When W4Mo [Fmmm] is calculated with EAM (force field) (remark: without LO-TO splitting), the highest optical phonon frequency at Γ is 253 1/cm.

We ran PBEsol on ZnAl2GeO6 [R3, No. 146] (on the lattice of ZnAl2SnO6) (remark: without LO-TO splitting) and found that its highest optical phonon frequency at Γ is 643 1/cm.

We ran PBEsol on Cs2Au6Se3S [Cm, No. 8] (remark: without LO-TO splitting) and found that its highest optical phonon frequency at Γ is 335 1/cm.

We ran PET-MAD-S 1.6 (machine-learned potential) on Al4PAs3 [Pmm2] (remark: without LO-TO splitting) and found that its highest optical phonon frequency at Γ is 412 1/cm.

When Cs2AgAuTiS4 [C222] (at 1 GPa) is calculated with r2SCAN (remark: without LO-TO splitting), the highest optical phonon frequency at Γ is 407 1/cm.

We ran PBEsol on TiRuGa [Imma, No. 74] (remark: without LO-TO splitting) and found that its highest optical phonon frequency at Γ is 395 1/cm.

We ran PBEsol on SnHfO3 [R3m, No. 160] (remark: without LO-TO splitting) and found that its highest optical phonon frequency at Γ is 598 1/cm.

We ran r2SCAN+D3(BJ) on Zr2PbGeS6Se2 [Cm, No. 8] (+0.5% biaxial strain in the (100) plane) (remark: without LO-TO splitting) and found that its highest optical phonon frequency at Γ is 533 1/cm.

We ran non-SCC DFTB (tight binding) on alpha-quartz SiO2 [P3_221, No. 154] (+2.25% shear strain between [1-100] and [0001]) (remark: without LO-TO splitting) and found that its highest optical phonon frequency at Γ is 1188 1/cm. As measured, unstrained SiO2 (P3221) has a highest zone-centre phonon of 1157 cm⁻¹ (1.5 K, infrared reflectivity fit).

We ran r2SCAN+rVV10 on Sn2S3 [R-3m] (remark: without LO-TO splitting) and found that its highest optical phonon frequency at Γ is 297 1/cm.

We ran MACE-MPA-0 (machine-learned potential) on Pt2ZnGa2 [P-3m1, No. 164] (remark: without LO-TO splitting) and found that its highest optical phonon frequency at Γ is 209 1/cm.

We ran MEAM (force field) on V5Pd [Cmmm, No. 65] (-2.25% uniaxial strain along [001]) (remark: doubtful: it relaxed to a cell whose proportions differ from the given one's by over 8%; without LO-TO splitting) and found that its highest optical phonon frequency at Γ is 294 1/cm.

When Mg6InSn [P-6m2, No. 187] is calculated with PBEsol (remark: without LO-TO splitting), the highest optical phonon frequency at Γ is 258 1/cm.

When SnGe3STe3 [Pm, No. 6] is calculated with MACE-MPA-0 (machine-learned potential) (remark: without LO-TO splitting), the highest optical phonon frequency at Γ is 205 1/cm.

When Ag2Ga2STe3 [P3m1, No. 156] (on the lattice of In2Ga2STe3) is calculated with r2SCAN+D3(BJ) (remark: without LO-TO splitting), the highest optical phonon frequency at Γ is 280 1/cm.

When Ir2RhPt [Pmm2] is calculated with PBEsol (remark: without LO-TO splitting), the highest optical phonon frequency at Γ is 220 1/cm.